DFT results

hexagonal HfVP (space group No. 189) was studied in MGGAC, where its magnetization M equals 0.45 μB per atom.
L12 VPt3 was studied in LAK (remark: doubtful), where its magnetization M equals 0.36 μB per atom. As measured, VPt3 (Pm-3m) has a saturation moment per atom of 0.025 μB (4.2 K, high-field magnetization to 150 kOe).
Within r2SCAN, orthorhombic Fe2BC (space group No. 38) is found to have a magnetization M of 1.30 μB per atom.
VRuPdAu (space group Pmmm) was studied in PBEsol, where its magnetization M equals 0.09 μB per atom.
cubic Sm2Rh6BC (space group No. 225) was studied in HISS, where its magnetization M equals 0.93 μB per atom.
Within r2SCAN+SOC, monoclinic Ca2HfVSb4 (space group No. 10) is found to have a magnetization M of 0.23 μB per atom.
Within optB88-vdW+U, rhombohedral MgVI4 (space group No. 166) (under uniaxial strain of +1.2% in the [11-20] direction) is found to have a magnetization M of 0.50 μB per atom.
hexagonal Sc2Ni2Te (space group No. 187) (keeping the Y2Ni2Te lattice) was studied in r2SCAN, where its magnetization M equals 0.16 μB per atom.